{"compound": "wurtzite AlN alloyed with Sc at 29.2% of the cation sites", "system": "stress-free, one quasi-random Al34Sc14N48 cell", "method": "r²SCAN+rVV10", "lattice constant a [Å]": 3.239, "lattice constant c [Å]": 5.004}
{"compound": "Gd-doped zinc-blende Al0.67Sc0.33N (2.08% of cations replaced)", "system": "stress-free, one quasi-random Al31Sc16GdN48 cell", "method": "DFT-PBEsol", "remark": "not checked against measurements", "lattice constant a [Å]": 4.551}
{"compound": "polar orthorhombic (space group No. 29) ZrO2 co-substituted with Al (3.12% of cation sites) and Gd (3.12% of cation sites) plus compensating O-site vacancies (1.56% of O sites)", "system": "stress-free, one quasi-random Zr30AlGdO63 cell", "method": "DFT-PBEsol", "remark": "not checked against measurements", "lattice constant a [Å]": 5.263, "lattice constant b [Å]": 5.062, "lattice constant c [Å]": 5.091}
{"compound": "polar o-Hf0.5Zr0.5O2 with 18.8% of the cations replaced by Cr and 4.69% of the O sites left vacant as compensation", "system": "stress-free, one quasi-random Hf13Zr13Cr6O61 cell", "method": "r²SCAN+rVV10", "remark": "not checked against measurements", "lattice constant a [Å]": 5.187, "lattice constant b [Å]": 5.020, "lattice constant c [Å]": 5.042}
{"compound": "wurtzite Zn0.67Mg0.33O with Al on 12.5% of the cation sites and compensating vacancies on 6.25% of the cation sites", "system": "stress-free, one quasi-random Zn23Mg16Al6O48 cell", "method": "DFT-HSE06", "remark": "not checked against measurements", "lattice constant a [Å]": 3.237, "lattice constant c [Å]": 5.116}
{"compound": "Si-alloyed polar Pca2₁ HfO2 with Si on 6.25% of cation sites", "system": "(111) film at 0% biaxial strain, one quasi-random Hf30Si2O64 cell", "method": "DFT-PBEsol", "remark": "not checked against measurements", "lattice constant a [Å]": 5.278, "lattice constant b [Å]": 4.978, "lattice constant c [Å]": 5.006}
{"compound": "GaN, layered hexagonal, buckling suppressed by constraint, Gd dopant on 16.7% of cation sites", "system": "clamped to the wurtzite phase's (0001) plane at -1% biaxial strain, one quasi-random Ga40Gd8N48 cell", "method": "r²SCAN+rVV10", "remark": "not checked against measurements", "lattice constant a [Å]": 3.257, "lattice constant c [Å]": 5.401}
{"compound": "(001)-oriented SrTiO3/BaTiO3 perovskite superlattice", "system": "2 and 2 cation planes in turn, stress-free, space group Cm, pseudocubic axes a ≤ b", "method": "r²SCAN+rVV10", "remark": "not checked against measurements", "lattice constant a [Å]": 3.947, "lattice constant b [Å]": 3.947, "lattice constant c [Å]": 3.960, "volume per formula unit [Å³]": 61.69, "mean bond angle at the anions that join octahedra [degrees]": 173.9, "largest deviation of a cell angle from 90° [degrees]": 0.1}
{"compound": "wurtzite GaN alloyed with In at 33.3% of the cation sites", "system": "(0001) film at +2% biaxial strain, one quasi-random Ga32In16N48 cell", "method": "DFT-PBEsol", "remark": "not checked against measurements", "lattice constant a [Å]": 3.365, "lattice constant c [Å]": 5.295}
{"compound": "ZnO in the NaCl (B1) structure containing 25% cadmium on the metal sites", "system": "stress-free, one quasi-random Zn36Cd12O48 cell", "method": "DFT-PBEsol", "remark": "not checked against measurements", "lattice constant a [Å]": 4.386}
{"compound": "zinc blende Al0.67Sc0.33N with Zn on 18.8% of the cation sites and compensating vacancies on 6.25% of the N sites", "system": "stress-free, one quasi-random Al23Sc16Zn9N45 cell", "method": "DFT-PBEsol", "remark": "not checked against measurements", "lattice constant a [Å]": 4.596}
{"compound": "BaAg2As2", "space_group": "No. 139", "measured": "a = 4.603, c = 10.867 Å (295 K, diffraction)", "method": "DFT-r2SCAN", "lattice constant a [Å]": 4.578, "lattice constant c [Å]": 11.235}
{"compound": "SrTl", "space_group": "No. 221", "measured": "a = 4.024 Å (CsCl type)", "method": "DFT-r2SCAN", "lattice constant a [Å]": 4.065}
{"compound": "wurtzite AlN co-doped with Mg (8.33% of cation sites) and Zr (8.33% of cation sites)", "system": "(0001) film at +3% biaxial strain, one quasi-random Al40Mg4Zr4N48 cell", "method": "DFT-r2SCAN", "remark": "not checked against measurements", "lattice constant a [Å]": 3.273, "lattice constant c [Å]": 4.887}
{"compound": "CsCl-type IrAl", "measured": "a = 2.987 Å", "method": "RPBE", "lattice constant a [Å]": 3.031}
{"compound": "cubic zinc-blende AlN with 12.5% of the cations substituted by Zn and 4.17% by Mo", "system": "stress-free, one quasi-random Al40Zn6Mo2N48 cell", "method": "r²SCAN+rVV10", "remark": "not checked against measurements", "lattice constant a [Å]": 4.410}
{"compound": "Ce-alloyed polar Pca2₁ ZrO2 with Ce on 6.25% of cation sites", "system": "(001) film at 0% biaxial strain, one quasi-random Zr30Ce2O64 cell", "method": "DFT-PBEsol", "remark": "not checked against measurements", "lattice constant a [Å]": 5.274, "lattice constant b [Å]": 5.077, "lattice constant c [Å]": 5.098}
{"compound": "hexagonal ReB2", "measured": "a = 2.899, c = 7.493 Å (synchrotron powder XRD)", "method": "DFT-PBEsol", "lattice constant a [Å]": 2.8905, "lattice constant c [Å]": 7.4532}
{"compound": "Hf2Pd2In", "space_group": "P4/mbm", "method": "DFT-PBEsol", "remark": "the lattice has imaginary phonons at 295 K in one or more functionals", "lattice constant a [Å]": 7.4533, "lattice constant c [Å]": 3.3438}
{"compound": "V2B3", "space_group": "No. 63", "measured": "a = 3.06, b = 18.429, c = 2.984 Å (diffraction, on the paper's own axes)", "method": "DFT-PBEsol", "lattice constant a [Å]": 3.0009, "lattice constant b [Å]": 18.292, "lattice constant c [Å]": 2.9621}
{"compound": "Ti-alloyed polar Pca2₁ HfO2 with Ti on 6.25% of cation sites", "system": "(001) film at +2% biaxial strain, one quasi-random Hf30Ti2O64 cell", "method": "DFT-PBEsol", "remark": "not checked against measurements", "lattice constant a [Å]": 5.323, "lattice constant b [Å]": 5.098, "lattice constant c [Å]": 4.978}
{"compound": "perovskite SrHfO3 with 1 Sc for Hf and 1 F for O in 8 formula units", "system": "lowest arrangement found, stress-free, space group P1, pseudocubic axes a ≤ b ≤ c", "method": "r²SCAN+rVV10", "remark": "not checked against measurements", "lattice constant a [Å]": 4.075, "lattice constant b [Å]": 4.075, "lattice constant c [Å]": 4.076, "volume per formula unit [Å³]": 67.67, "mean bond angle at the anions that join octahedra [degrees]": 157.2, "largest deviation of a cell angle from 90° [degrees]": 0.2}
{"compound": "polar orthorhombic (Pca21) Hf0.5Zr0.5O2 with Mg on 6.25% of the cation sites and compensating vacancies on 3.12% of the O sites", "system": "(111) film at +2% biaxial strain, one quasi-random Hf15Zr15Mg2O62 cell", "method": "DFT (LDA)", "remark": "not checked against measurements", "lattice constant a [Å]": 5.211, "lattice constant b [Å]": 5.044, "lattice constant c [Å]": 5.040}
{"compound": "polar orthorhombic (Pca21) ZrO2 with Sm on 12.5% of the cation sites and compensating vacancies on 3.12% of the O sites", "system": "stress-free, one quasi-random Zr28Sm4O62 cell", "method": "DFT-r2SCAN", "remark": "not checked against measurements; a more distorted form of the stress-free polar phase is lower", "lattice constant a [Å]": 5.316, "lattice constant b [Å]": 5.128, "lattice constant c [Å]": 5.189}
{"compound": "polar orthorhombic (Pca21) HfO2 with Be on 9.38% of the cation sites and compensating vacancies on 4.69% of the O sites", "system": "stress-free, one quasi-random Hf29Be3O61 cell", "method": "r²SCAN+rVV10", "remark": "not checked against measurements; the polar phase is strongly distorted; a more distorted form of the stress-free polar phase is lower", "lattice constant a [Å]": 5.198, "lattice constant b [Å]": 5.035, "lattice constant c [Å]": 5.019}
{"compound": "Al0.83Sc0.17N, layered hexagonal, buckling suppressed by constraint, Gd dopant on 4.17% of cation sites", "system": "stress-free, one quasi-random Al38Sc8Gd2N48 cell", "method": "DFT (LDA)", "remark": "not checked against measurements", "lattice constant a [Å]": 3.371, "lattice constant c [Å]": 4.239}
{"compound": "ScPdGa", "space_group": "No. 62", "system": "axes b < a < c", "measured": "a = 6.281, b = 4.358, c = 7.552 Å (X-ray diffraction, on the paper's own axes)", "method": "DFT-r2SCAN", "lattice constant a [Å]": 6.301, "lattice constant b [Å]": 4.366, "lattice constant c [Å]": 7.527}
{"compound": "ZrO2 (Pca2₁)", "system": "(011) film at +1% biaxial strain", "method": "DFT (LDA)", "remark": "not checked against measurements", "lattice constant a [Å]": 5.266, "lattice constant b [Å]": 5.015, "lattice constant c [Å]": 5.037}
{"compound": "polar o-Hf0.5Zr0.5O2 with 18.8% of the cations replaced by Al and 4.69% of the O sites left vacant as compensation", "system": "stress-free, one quasi-random Hf13Zr13Al6O61 cell", "method": "DFT-r2SCAN", "remark": "not checked against measurements", "lattice constant a [Å]": 5.201, "lattice constant b [Å]": 4.984, "lattice constant c [Å]": 5.080}
{"compound": "wurtzite AlN co-doped with Ca (4.17% of cation sites) and Ti (4.17% of cation sites)", "system": "stress-free, one quasi-random Al44Ca2Ti2N48 cell", "method": "r²SCAN+rVV10", "remark": "not checked against measurements", "lattice constant a [Å]": 3.141, "lattice constant c [Å]": 4.998}
{"compound": "L21 ScAu2In", "measured": "a = 6.695 Å (polycrystal, powder X-ray diffraction)", "method": "DFT-r2SCAN", "lattice constant a [Å]": 6.739}
{"compound": "wurtzite GaN co-doped with Zn (8.33% of cation sites) and Sn (8.33% of cation sites)", "system": "stress-free, one quasi-random Ga40Zn4Sn4N48 cell", "method": "DFT-PBEsol", "remark": "not checked against measurements", "lattice constant a [Å]": 3.216, "lattice constant c [Å]": 5.230}